DFT results

NbCu2 (I4/mmm) / HSEsol / atomic volume 13.5 Å³/atom
CdPbC4N4S4 (C2, #5) / HSE06 (remark: without LO-TO splitting) / maximum zone-center phonon frequency (no LO-TO splitting) 2109 cm⁻¹
L12 NiAu3 (Pm-3m) / HSE06 / atomic volume 15.8 Å³/atom
CdZn4Te5 (R3m) / r2SCAN+SOC / me* 0.10 mₑ
Cd3ZnTe4 (Amm2), +3% uniaxial strain along [100] / PET-OMat-S+D3(BJ) (machine-learned potential) (remark: without LO-TO splitting) / maximum zone-center phonon frequency (no LO-TO splitting) 168 cm⁻¹
Al5P2As2Bi (R3m) / GFN1-xTB (tight binding) / atomic volume 24.1 Å³/atom
MnGa2SO3 (P1, #1) / PBEsol (remark: not the ground state) / magnetic moment per atom 0.71 μB/atom
YInCO (R-3m, #166) / PBEsol (remark: without LO-TO splitting) / maximum zone-center phonon frequency (no LO-TO splitting) 576 cm⁻¹
chalcostibite CuSbS2 (Pnma), -2.4% biaxial strain in the (001) plane, other dimensions held / HSE06 / lowest zone-center optical phonon frequency (negative if imaginary) 31.24 cm⁻¹
BaZnBO3F (P-6, #174), biaxial ε∥ = +2%, (11-20) plane / r²SCAN / c lattice constant 4.380 angstrom / density ρ 4.781 g/cm3 / mean NN distance 1.779 angstrom / shortest B–neighbor distance in the first coordination shell 1.378 angstrom / maximum first-shell bond length around boron 1.379 angstrom / ε⊥ (normal to the (11-20) plane) -1.701 % [measured: unstrained BaZnBO3F (P-6): a = 5.066, c = 4.28 Å (diffraction)]
CaMg2Cd3 (P4/mmm, #123) / HSE06 / calculated bandgap energy 0.00 eV
AsSeCl (P63mc) / GAM / mh* (harmonic average over directions) 0.862 mₑ
Sc2PBi (P63/mmc) / PET-OMAD-S (machine-learned potential) / atomic volume 21.7 Å³/atom
cubic sodium antimonide (Fm-3m, #225), ε_[001] = -1%, uniaxial / HSE06 / calculated bandgap energy 1.09 eV [measured: Na3Sb (hexagonal, P63/mmc): band gap = 1.1 eV (n-type photocathode)]
Ba2Cu2STeSe (Cm, #8), biaxial ε∥ = +1%, (001) plane / HSE06 / calculated Eg^dir 1.881 eV / E(ε) − E(0) 1.049 meV atom⁻¹ / mean in-plane normal stress in the tension-positive convention 0.625 GPa
In4GaP3As2 (Imm2, #44) / PBEsol / polycrystalline transverse sound velocity 2.526 km/s / Debye temperature from elastic wave velocities 285.4 K
LaCuSnS3 (Ama2, #40), in the YCuSnS3 lattice / r²SCAN (remark: doubtful: a control may not isolate what it is meant to, or may not be quite as described) / calculated Eg^dir 1.641 eV
CaZn3SeTe3 (R3m, #160) / PBEsol (remark: without LO-TO splitting) / maximum zone-center phonon frequency (no LO-TO splitting) 231 cm⁻¹
Ra2LaFeO6 (Fm-3m, #225) / PBEsol (remark: not the ground state; without LO-TO splitting) / maximum zone-center phonon frequency (no LO-TO splitting) 690 cm⁻¹
MgZnSn2As4 (Pc) / r²SCAN / me* 0.06 mₑ
RhPt5 (P4/mmm) / HSE06 / electronic DOS in a window of about ±0.4 eV centered on the Fermi energy 1.167 states/eV per atom
BaCuBi (P-6m2, #187) / LDA / electronic DOS in a window of about ±0.2 eV centered on the Fermi energy 0.373 states/eV per atom / mean magnitude of the group velocity on the Fermi surface 2.033 10⁵ m/s / Hill shear modulus 28.14 GPa / Hill Young's modulus EH 70.96 GPa / elastic constant C11 100.1 GPa / elastic constant C12 44.17 GPa
HfCu6Ga (P4/mmm, #123) / PET-OMat-S (machine-learned potential) / E_form -0.03 eV atom⁻¹
HgIn2Te2Se2 (P2) / HSE06 / atomic volume 33.0 Å³/atom
Mg2Cd3Se5 (I-4m2, #119), (001)-plane biaxial strain: +1%, cell clamped out of plane / r²SCAN / static relative permittivity 8.7
YNiSi2 (Amm2, #38) / PBEsol+DMFT / largest lasting magnetic moment of any d shell in the paramagnetic regime 0.047 Bohr magnetons / largest unscreened (instantaneous) d-shell local moment 0.956 Bohr magnetons / quasiparticle mass renormalization 1.079
zinc-blende cadmium oxide, 9 GPa / r²SCAN / atomic volume 15.4 Å³/atom [measured: CdO (Fm-3m) at ambient pressure: volume = 12.95 Å³/atom (diffraction)]
HfSn2 (Cmcm, #63) / HSEsol+SOC / electronic DOS in a window of about ±0.2 eV centered on the Fermi energy 0.279 states/eV per atom
zinc silicate (I-42m, #121), 6 GPa / HSE06+BSE / refractive index at λ = 589 nm from the Bethe–Salpeter equation 1.809 [measured: Zn2SiO4 (willemite, R-3) at ambient pressure: refractive index = 1.691 (at 589 nm)]
Na2InGaS4 (I-4) / HISS / calculated bandgap energy 3.87 eV
niobium carbide (Pm-3m, #221) / rMS-RPBEl / electronic DOS in a window of about ±0.2 eV centered on the Fermi energy 1.012 states/eV per atom
RhIn2 (Cmc2_1, #36), ε_[001] = +3%, uniaxial / WC / electronic DOS in a window of about ±0.2 eV centered on the Fermi energy 0.424 states/eV per atom